[HSE] KTbO2 [R-3m] (remark: 4f levels left out): calculated smallest direct gap = 5.58 eV
[r2SCANh] ZnInAlO4 [Cmcm]: calculated smallest direct gap = 3.34 eV, calculated E_g (with SOC) = 3.17 eV, crystal density = 5.63 g/cm³, formation energy with respect to competing phases = 93 meV atom⁻¹
[HSE] HgCd2O3 [R-3m]: calculated smallest direct gap = 1.48 eV, calculated E_g (with SOC) = 1.34 eV
[HSE] CsPt2Se3 [R-3m]: calculated smallest direct gap = 1.77 eV
[HSE] Ca2LaAgF8 [I4/mmm]: calculated smallest direct gap = 5.68 eV
[HSE] Ga3SiCN3 [Pmn21]: calculated smallest direct gap = 3.47 eV, calculated E_g (with SOC) = 3.47 eV
[HSE] wolframite-type InTaO4: calculated smallest direct gap = 5.49 eV
[HSE] Mg3Si4O10(O2) [Cc]: calculated smallest direct gap = 5.54 eV
[r2SCAN+U] V3MoO6 [R3]: calculated smallest direct gap = 0.84 eV, calculated E_g (with SOC) = 0.81 eV
[HSE] AgCuAl2S4 [I-42m]: calculated smallest direct gap = 2.60 eV, calculated E_g (with SOC) = 2.58 eV, crystal density = 3.68 g/cm³, formation energy with respect to competing phases = 38 meV atom⁻¹
[HSE] Ag2BeSnTe4 [I-42m]: calculated smallest direct gap = 0.31 eV
[HSE] Li5ScO4 [P2/m]: calculated smallest direct gap = 5.72 eV
[HSE] PtSnO4 [I41md]: calculated smallest direct gap = 2.72 eV, crystal density = 9.21 g/cm³, formation energy with respect to competing phases = 6 meV atom⁻¹
[r²SCAN] LiOH [P4/nmm]: calculated smallest direct gap = 4.86 eV
[HSE] KGd2AgS4 [Cmcm]: calculated smallest direct gap = 2.35 eV
[HSE] MgMnTi2O6 [R3]: calculated smallest direct gap = 3.40 eV
[HSE] Mg2ZnN2 [I4/mmm]: calculated smallest direct gap = 3.24 eV, crystal density = 2.95 g/cm³, formation energy with respect to competing phases = -16 meV atom⁻¹
[PBE0] YScO3 [Ibca]: calculated smallest direct gap = 6.38 eV, calculated E_g (with SOC) = 6.37 eV, crystal density = 4.53 g/cm³, formation energy with respect to competing phases = 38 meV atom⁻¹ [expt.: YScO3 (amorphous): band gap 6.0 eV (film); YScO3 (perovskite, Pnma): density 4.931 g/cm³ (from unit-cell volume)]
[r2SCANh] chalcopyrite CuBSe2 [I-42d]: calculated smallest direct gap = 2.30 eV, crystal density = 5.72 g/cm³, formation energy with respect to competing phases = 3 meV atom⁻¹
[HSE] BaCdS2 [Pnma]: calculated smallest direct gap = 2.78 eV
[HSE] Ga2AlTe3 [C2/m]: calculated smallest direct gap = 2.12 eV, crystal density = 4.48 g/cm³, formation energy with respect to competing phases = -1 meV atom⁻¹
[HSE] Cs2SmF5 [Pnma] (remark: 4f levels left out): calculated smallest direct gap = 8.69 eV
[HSE] Zn3Ga2Se6 [C2]: calculated smallest direct gap = 2.13 eV, calculated E_g (with SOC) = 2.03 eV, crystal density = 5.09 g/cm³, formation energy with respect to competing phases = 14 meV atom⁻¹
[HSE] Sn3GeO8 [Immm]: calculated smallest direct gap = 2.84 eV
[HSE] SrAl2O4 [P21/c]: calculated smallest direct gap = 6.14 eV, crystal density = 3.59 g/cm³, formation energy with respect to competing phases = -12 meV atom⁻¹ [expt.: SrAl2O4 (P21): band gap 6.5 eV]
[HSE] 3C-SiC [F-43m]: calculated smallest direct gap = 5.72 eV [expt.: smallest direct gap 6.0 eV (cubic, 300 K)]
[HSE] Sc2GeI2 [R-3m]: calculated smallest direct gap = 1.19 eV
[HSE] CaHfN2 [R-3m]: calculated smallest direct gap = 2.31 eV
[HSE] MnAsO4 [P21/c]: calculated smallest direct gap = 3.11 eV, calculated E_g (with SOC) = 3.11 eV
[r2SCAN+U] BaSr2Y2Cu2PtO10 [C2/m]: calculated smallest direct gap = 1.88 eV
[HSE] InSbSe [P21/m]: calculated smallest direct gap = 1.39 eV, calculated E_g (with SOC) = 1.08 eV
[HSE] Y3BiS6 [P21/m]: calculated smallest direct gap = 2.09 eV, calculated E_g (with SOC) = 1.77 eV